Computed values

Crystal  Symmetry  Case  Functional  Remark  Result  experiment
O3 Sn1 Zn1 (0 0 1)  C2/m, monoclinic  7.6 Å film  DFT (PBE)  -  calculated band gap 1.70 eV  O3 Sn1 Zn1 (phase not stated): band gap 3.5 eV (1e+20 carriers per cm³)
Ge1 Sb2 Se2 Te2  R3m, rhombohedral  -  PBE+rVV10L  doubtful: it includes the strain energy of another functional's geometry  ΔHf -0.17 eV/atom  -
Lu1 O6 Sc1 Y2  R3, rhombohedral  -  DFT (PBE)  -  ρ 6.008 g/cm³; mean nearest-neighbour (NN) spacing 2.155 angstrom; cell parameter a 5.655 angstrom; average distance d_avg from Sc to the 6 nearest atoms 2.160 angstrom  -
Ge1 N8 Si4 Sn1  Pm, monoclinic  -  DFT (PBE)  -  cell parameter a 7.903 angstrom; lattice constant b 3.041 angstrom; c lattice constant 8.024 angstrom  -
Ru1 Ti1  Pm-3m, cubic  -  DFT (PBEsol)  doubtful: it includes the strain energy of another functional's geometry  ΔHf -0.73 eV/atom  formation enthalpy -154 kJ/mol (calorimetry)
α-Zr  P63/mmc, hexagonal  neutral point defect H_i, 36-atom cell  DFT (PBE)  -  maximum host-atom displacement 0.032 angstrom  -
wurtzite CdS  -  under -1.6% of biaxial strain in the (0001) plane  HSE06 hybrid DFT  -  calculated widest band gap in the vicinity of the Fermi level 2.183 eV; calculated E_gap (HOMO-LUMO) 2.183 eV  unstrained CdS (wurtzite, P63mc): band gap 2.42 eV (at Γ)
As1 Ga1 In2 Sb2  P3m1, trigonal  -  DFT (PBEsol)  doubtful  second-order elastic constant C44 21.71 GPa; isotropic Poisson ratio (VRH) 0.316; calculated Vickers hardness (empirical relation) 3.105 GPa  -